1. BaSrW2O8 (space group I-4m2): DFT-HSE06 calculated minimum direct band gap 6.220 eV
2. Rb3Na2AuSb2 (space group R-3m): HISS calculated minimum direct band gap 2.072 eV, harmonic mean of the directional hole effective masses 0.525 m0
3. HBiSe2O6 (space group Cc), sheet, 1 layer: HSE06+D3 calculated minimum direct band gap 5.421 eV
4. CdHg3S2Te2(11-20) surface (space group R3m), 6.6 Å thick layer: DFT-PBEsol calculated minimum direct band gap 0.924 eV
5. Cu2GeSSe2 (space group Cmc21): DFT-HSE06 calculated minimum direct band gap 1.122 eV
6. Sc2Ag2SnS6(010) surface (space group C2/m), 5.6 Å thick layer: DFT-HSE06 calculated minimum direct band gap 2.083 eV
7. MgCdZn2Te4(11-20) surface (space group P3m1), 6.6 Å thick layer: HISS calculated minimum direct band gap 3.296 eV
8. CaBi2O4(010) surface (space group Fdd2), 11.9 Å thick layer: DFT-HSE06 calculated minimum direct band gap 3.405 eV
9. PH4I (space group P4/nmm): vdW-DF-C09 calculated minimum direct band gap 3.807 eV
10. BaSF(100) surface (space group C2/m), 11.7 Å thick layer: DFT-HSE06 calculated minimum direct band gap 2.935 eV [measured: bulk BaSF (C2/m): band gap 2.7 eV (optical reflectance)]
11. CaAuBiSe3(100) surface (space group P21/m), 15.1 Å thick layer: DFT-r2SCAN calculated minimum direct band gap 0.628 eV
12. SiO2 (space group R32): HSE06@PBE calculated minimum direct band gap 7.522 eV [measured: SiO2 (P42/mnm): optical gap 8.75 eV (single crystal, 290 K, optical absorption threshold)]
13. In2AlAs2Sb(010) surface (space group Cm), 8.6 Å thick layer: TASK calculated minimum direct band gap 1.978 eV
14. BaAgI3(001) surface (space group C2/m), 10.2 Å thick layer: DFT-PBEsol calculated minimum direct band gap 2.910 eV
15. BeCd3S4 (space group I-42m), (100) surface, 14.0 Å film: DFT-HSE06 calculated minimum direct band gap 1.663 eV
16. Sb2SeTe2 (space group P-1), two-dimensional structure, 2L: HSE06+D3 calculated minimum direct band gap 0.766 eV [measured: bulk Sb2SeTe2 (alloy, R-3m): band gap 0.42 eV (98 K, FTIR)]
17. Cd3SSeTe (space group Cc): DFT-HSE06 calculated minimum direct band gap 1.525 eV, harmonic mean of the directional hole effective masses 0.351 m0
18. InGa3N3As(010) surface (space group Cm), 3.5 Å thick layer: DFT-HSE06 calculated minimum direct band gap 3.007 eV
19. Hf3TiSe8 (space group R-3m): HSEsol calculated minimum direct band gap 0.637 eV
20. Ge4Se3Te (space group P21/m), two-dimensional structure, 2L: DFT-HSE06 calculated minimum direct band gap 1.507 eV
21. CdHgZn3Te5 (space group R3m), (11-20) surface, 6.6 Å film: BEEF-vdW calculated minimum direct band gap 1.373 eV
22. NaAlSe2(110) surface (space group I-42d), 7.0 Å thick layer: rev-vdW-DF2 calculated minimum direct band gap 2.532 eV
23. CdInSbS(11-20) surface (space group R3m), 11.0 Å thick layer: DFT-HSE06 calculated minimum direct band gap 1.485 eV
24. MgZn3SSe3 (space group P3m1), (11-20) surface, 9.9 Å film: DFT (LDA) calculated minimum direct band gap 2.045 eV
25. CuInS2, film, in (010) orientation,, around 8 Å in thickness, indices relative to the ordered structure's axes: DFT-PBEsol calculated minimum direct band gap 0.766 eV
26. Bi4S3Se3 (space group Pmc21): DFT (LDA) calculated minimum direct band gap 0.955 eV
27. Pb3SnS4 (space group R-3m): TM (remark: doubtful: the gap is so narrow that the bands may be crossed or inverted) calculated minimum direct band gap 0.130 eV
28. K2HOCl(010) surface (space group P21/m), 8.3 Å thick layer: TM calculated minimum direct band gap 3.247 eV
29. ScIn2N3 (space group Immm): HSEsol calculated minimum direct band gap 2.438 eV
30. RbH2OF(010) surface (space group Pnma), 8.3 Å thick layer: DFT-r2SCAN calculated minimum direct band gap 5.975 eV
31. RbLiCdS2 (space group C2/m), (010) surface, 8.4 Å film: DFT-r2SCAN calculated minimum direct band gap 2.293 eV
32. celestine (SrSO4), (001) facet, 10.3 Å thick layer: DFT-HSE06 calculated minimum direct band gap 6.834 eV